First-principles data

Calculations on TaMnGa2 [Cmmm, No. 65] with PBEsol yield a net magnetic moment of 0.66 μB per atom.

With PET-OMat-S (machine-learned potential), we obtain for LaNi2SnSi [I4mm, No. 107] a formation energy of -0.63 eV per atom.

Calculations on hexagonal diamond elemental silicon [P63/mmc, No. 194] (-1.2% uniaxial deformation along [1-100]) with GW (G0W0 from PBE) yield a theoretical band gap of 0.77 eV. In the lab, unstrained Si (4H, P63/mmc) shows an optical gap of 1.2 eV (single crystal).

With revPBE+D3(BJ), we obtain for Li2PbMgP2O8 [P-3, No. 147] (fixed Li2BaMgP2O8 cell) (remark: doubtful) a mean electron effective mass of 0.76 electron masses.

With revTPSS, we obtain for CoPt3Si4 [I4mm, No. 107] a density of states within about 0.2 eV of the Fermi level of 0.185 states/eV per atom.

With PBEsol, we obtain for TiTaCr2C2 [P4mm, No. 99] a volume of 11.0 Å³ per atom.

With SevenNet-0 (machine-learned potential), we obtain for a free-standing 2D crystal of NiSnO2Cl2 (+0.75% uniaxial strain along the shortest lattice vector) an energy relative to the unstrained cell of 0.327 meV/atom and a uniaxial stress, positive in tension of 0.621 N/m.

Calculations on tetragonal GeS2 [I-42d] with PBE+D3(BJ) yield a shear modulus (Hill average) of 16.48 GPa, a Young's modulus (Hill average) of 40.55 GPa, an elastic constant C11 of 45.22 GPa, an elastic constant C12 of 1.23 GPa and an elastic constant C13 of 28.59 GPa. In experiments on GeS2 (amorphous), the shear modulus is 8.9 GPa and the Young's modulus is 20 GPa.

With PBEsol, we obtain for Fe2S3O12 [R-3, No. 148] (biaxial ε∥ = +2%, (0001) plane) a volume of 13.3 Å³ per atom. Experimentally, unstrained Fe2S3O12 (R-3) has a volume of 12.75 Å³/atom (diffraction).

Calculations on wurtzite cadmium monosulfide [P63mc, No. 186] with GW (G0W0 from PBE) yield a theoretical smallest direct gap of 1.803 eV. Measurements on CdS (P63mc) find a band gap of 2.4 eV (295 K).

Calculations on ordered InP0.5Sb0.5 [R3m, No. 160] (-2.4% uniaxial deformation along [1-100]) with SevenNet-l3i5 (machine-learned potential) yield a volume of 31.3 Å³ per atom.

Calculations on La2NiP2Se [P-6m2, No. 187] with MACE-MPA-0 (machine-learned potential) yield a formation energy of -0.82 eV per atom.

With WC, we obtain for ordered Ge0.125Si0.875 [Pm, No. 6] (remark: doubtful: it includes the strain energy of another functional's geometry) a formation energy of 0.02 eV per atom.

With LDA, we obtain for In2Al2NAs3 [Pm] a formation energy of -0.34 eV per atom.

Calculations on Pb3S2Se [Immm, No. 71] with optB88-vdW yield a theoretical band gap of 0.59 eV.

With PET-OMat-S (machine-learned potential), we obtain for FeCo2NiB2 [Cm, No. 8] (biaxial ε∥ = +2%, (010) plane) a volume of 9.0 Å³ per atom.

Calculations on ZrMoN2 [P-6m2, No. 187] with PBEsol yield a volume of 10.7 Å³ per atom.

Calculations on Sr2SnTiO6 [I4/m, No. 87] with r2SCAN yield a volume of 12.6 Å³ per atom.

With MS2, we obtain for a sheet of GeSn2S3Se3 (remark: doubtful) an ionization potential of 6.49 eV.

With PBE, we obtain for ZrSi5N8 [Pm, No. 6] (biaxial ε∥ = +1.5%, (010) plane) a lattice constant a of 7.947 Å, a lattice constant b of 2.986 Å, a lattice constant c of 7.999 Å, a density of 3.410 g/cm³, a mean distance to the nearest neighbour of 1.775 Å and a shortest distance from Si to its first shell of neighbours of 1.709 Å.

With revPBE+D3(BJ), we obtain for a free-standing 2D crystal of InS (indium(II) sulfide) a lowest optical phonon at the zone centre (negative if imaginary) of 43.21 cm⁻¹.

With GFN1-xTB (tight binding), we obtain for Bi5SbSe6 [P3m1, No. 156] (remark: without LO-TO splitting) a highest zone-center phonon frequency of 223 cm⁻¹.

Calculations on a sheet of ZrSnTe4 (+0.8% uniaxial strain along a shortest lattice vector) with LDA yield a density of states within about 0.2 eV of the Fermi level of 0.334 states/eV per atom, an energy relative to the unstrained cell of 0.311 meV/atom and a uniaxial stress, positive in tension of 0.346 N/m.

Calculations on TlReS4 [I41/amd, No. 141] with WC yield a hole mass (harmonic mean over directions) of 0.776 m_e.

With PET-MAD-S 1.6 (machine-learned potential), we obtain for GaAl5P6 [Cm, No. 8] (biaxial ε∥ = +3%, (100) plane) an energy relative to the unstrained cell of 13.64 meV/atom and a mean in-plane stress, positive in tension of 3.442 GPa.

With PBE0@PBE, we obtain for TlTaS3 [Pnma, No. 62] (+2.25% uniaxial deformation along [100]) a theoretical smallest direct gap of 2.024 eV. When unstrained TlTaS3 (chain structure of edge-sharing double octahedra, Pnma) is measured, the band gap is 0.78 eV (powder, optical measurement).

Calculations on NiAs-type niobium(II) sulfide with PBEsol yield a formation energy of -1.12 eV per atom.

Calculations on Ba3In2O6 [I4/mmm] with PBEsol yield a volume of 17.1 Å³ per atom. Measurements on Ba3In2O6 (I4/mmm) find a volume of 17.29 Å³/atom (diffraction).

With PBE, we obtain for Tl2Pb2CrO6 [I4/mmm] (on the lattice of Tl2Pb2CuO6) a density of states within about 0.4 eV of the Fermi level of 0.455 states/eV per atom and a spin polarisation near the Fermi level of 41.43 %.

With PBE, we obtain for double perovskite strontium magnesium tungstate [I4/m, No. 87] (+1.6% uniaxial deformation along [001]) an energy relative to the unstrained cell of 1.696 meV/atom and a uniaxial stress, positive in tension of 2.586 GPa.

Calculations on Pb2HfTiO6 [I4mm] (at 5 GPa) with optB88-vdW yield a volume of 13.1 Å³ per atom.

Calculations on ordered Sc0.6In0.4N [I4/mmm, No. 139] (biaxial ε∥ = +0.5%, (001) plane) with RPBE yield a volume of 12.5 Å³ per atom.